rev-vdW-DF2 run on SiP (R-3m), -1% biaxial strain in the (0001) plane finished: theoretical bandgap = 0.4 eV [measured: unstrained SiP (Cmc21): band gap 1.71 eV]
HSE03 run on VAu4 (I4/mmm), +3% biaxial strain in the (001) plane, other dimensions held finished: theoretical bandgap = 0.0 eV
optB88-vdW run on ZrCu2Ga (Fm-3m), -1.5% uniaxial strain along [111] finished: theoretical bandgap = 0.0 eV
mTASK run on Na2In4I3Cl3 (C2) finished: theoretical bandgap = 2.9 eV
HSE06@PBE run on hexagonal Li3P (P63/mmc), at 9 GPa finished: theoretical bandgap = 1.0 eV
r2SCAN+D3(BJ)-ATM run on wurtzite MgSe (P63mc), +2% biaxial strain in the (0001) plane, other dimensions held finished: theoretical bandgap = 3.2 eV [measured: unstrained MgSe (zinc blende, F-43m): band gap 4.05 eV (300 K)]
HSE06 run on TlTeS (P1), +0.75% biaxial strain in the (001) plane finished: theoretical bandgap = 1.7 eV
HSE06 run on AgAl5 (P4/mmm) finished: theoretical bandgap = 0.0 eV